Compound & Symmetry & System & Theory & Result & measured \\
\hline
FeAcO$_{3}$ & No. 167 & - & r2SCAN+U & largest site-resolved magnetic moment 3.92 Bohr magnetons; saturation magnetic polarisation J$_{s}$ 0.00 T; min(E$_{non}$-FM) − E$_{FM}$ -272 meV per magnetic atom & - \\
Fe7Ni16B6 & F-43m & - & DFT (r2SCAN) & formation energy from the elements -0.2 eV/atom & - \\
Ru$_{2}$GdSi & No. 63 & (131) facet & DFT (r2SCAN) & work function φ 4.1 eV & - \\
In$_{2}$BaTe$_{4}$ & No. 66 & - & r2SCAN+rVV10 & shear modulus G 14 GPa; tensile modulus 36 GPa & - \\
CdSiP2 & I-42d & - & HSE06 with spin-orbit coupling where it matters, averaged at 300 K, over all directions & average hole effective mass (HSE06) 0.45 mₑ & hole mass 0.7 m_e (chalcopyrite) \\
ordered K$_{0.5}$Na$_{0.5}$LaVO$_{4}$ & No. 99 & - & hybrid DFT (HSE06) & calculated min. direct gap 3.11 eV & - \\
K2ZrSnTe4 & P2/c & - & r2SCAN+rVV10 & total magnetic moment per atom 0.0 μ_B/atom & - \\
Tc$_{2}$Ti$_{15}$Ca$_{15}$O$_{48}$ & No. 1 & - & DFT (r2SCAN) & largest site-resolved magnetic moment 2.26 Bohr magnetons & - \\
CaNi3B2 & P6/mmm & - & DFT (PBEsol) & formation energy from the elements -0.4 eV/atom & - \\
MgCa$_{3}$Sb$_{2}$N$_{6}$ & No. 12 & - & derived from HSE06, and from the study of doping limits (r2SCAN+rVV10, against HSE06's band edges) & doping-limit window width 1.21 eV & - \\
Al$_{2}$InAgAs$_{2}$S$_{2}$ & No. 115 & - & r2SCAN+rVV10 & total magnetic moment per atom 0.0 μ_B/atom & - \\
Zr$_{2}$O$_{2}$SeS & No. 99 & - & r2SCAN+rVV10 & shear modulus G 88 GPa; tensile modulus 226 GPa & - \\
Tl3ScIn2Se6 & I4/mcm & (100) surface & r2SCAN+rVV10 & surface energy σ 0.3 J/m² & - \\
PtGe$_{2}$Te$_{2}$I$_{2}$Cl$_{2}$ & No. 164 & (0001) facet & r2SCAN+rVV10 & surface energy σ 0.1 J/m² & - \\
Mo$_{4}$GaLiO$_{8}$ & No. 216 & - & r2SCAN+U & largest site-resolved magnetic moment 1.66 Bohr magnetons; saturation magnetic polarisation J$_{s}$ 0.00 T; min(E$_{non}$-FM) − E$_{FM}$ -260 meV per magnetic atom & - \\
GaZn$_{5}$Ir$_{9}$Si$_{3}$ & No. 38 & - & DFT (r2SCAN) & shear modulus G 101 GPa; tensile modulus 267 GPa & - \\
CdHg$_{2}$SeS$_{2}$ & No. 44 & (132) facet & DFT (r2SCAN) & surface energy σ 0.3 J/m² & - \\
Al$_{23}$LuB$_{48}$ & No. 166 & - & DFT (PBEsol) & shear modulus G 122 GPa; tensile modulus 302 GPa & - \\
TaAg$_{3}$Te$_{3}$Se & No. 160 & donors: 5, acceptors: 5, bias: 0.3 & HSE06 with spin-orbit coupling, on the junction's k-mesh & calculated junction material's electronic gap including spin–orbit effects 1.80 eV & - \\
Cu$_{2}$AsO$_{4}$ & No. 141 & - & DFT (r2SCAN) & shear modulus G 28 GPa; tensile modulus 76 GPa & - \\
PtSc$_{2}$Ge & No. 11 & - & DFT (r2SCAN) & V/N 19 Å3/atom & - \\
VHfO$_{3}$ & No. 148 & - & r2SCAN+U & largest site-resolved magnetic moment 2.22 Bohr magnetons; saturation magnetic polarisation J$_{s}$ 0.00 T; min(E$_{non}$-FM) − E$_{FM}$ -113.3 meV per magnetic atom & - \\
Al$_{3}$NiFe$_{3}$Mn & No. 166 & - & DFT (r2SCAN) & V/N 12 Å3/atom & - \\
BeIr2O4 & Pnma & - & hybrid DFT (HSE06) & calculated min. direct gap 2.91 eV; density 11.01 g/cm3; decomposition energy (negative if stable) 118 meV atom⁻¹ & - \\
Mg11BeSi12SbAs23 & P1 & - & r2SCANh & V/N 23 Å3/atom & - \\
CdCaO$_{2}$ & No. 62 & - & hybrid DFT (HSE06) & calculated min. direct gap 2.15 eV; calculated energy gap including spin-orbit interaction 2.06 eV; density 5.58 g/cm3; decomposition energy (negative if stable) 98 meV atom⁻¹ & Cd0.5Ca0.5O (alloy, Fm-3m): optical gap 2.83 eV \\
VO2F & Cc & - & the study of doping limits (r2SCAN, against HSE06's band edges) & p-type pinning energy relative to the VBM 2.38 eV; n-type Fermi-level pinning position below the conduction band edge 0.15 eV; lower of the two doping limits, each measured into the gap from its band edge 0.15 eV & - \\
W$_{2}$Ti$_{13}$O$_{32}$ & No. 69 & - & r2SCAN+rVV10 & V/N 11 Å3/atom & - \\
α-Fe$_{2}$O$_{3}$ & - & (01$\bar{1}$2) facet, sites: 1 & RPA, on RPBE's structures & E$_{ads}$(H) from the RPA -0.69 eV & - \\
ZrOs$_{2}$Si & No. 225 & - & DFT (r2SCAN) & density 13.79 g/cm3; decomposition energy (negative if stable) 236 meV atom⁻¹; cohesive energy per atom 7.10 eV/atom & - \\
Al$_{17}$Ga$_{18}$Ge$_{2}$As$_{35}$ & No. 1 & - & DFT (r2SCAN) & calculated bandgap energy 1.5 eV & - \\
MgRb$_{4}$O$_{3}$ & No. 2 & - & r2SCAN+rVV10 & V/N 22 Å3/atom & - \\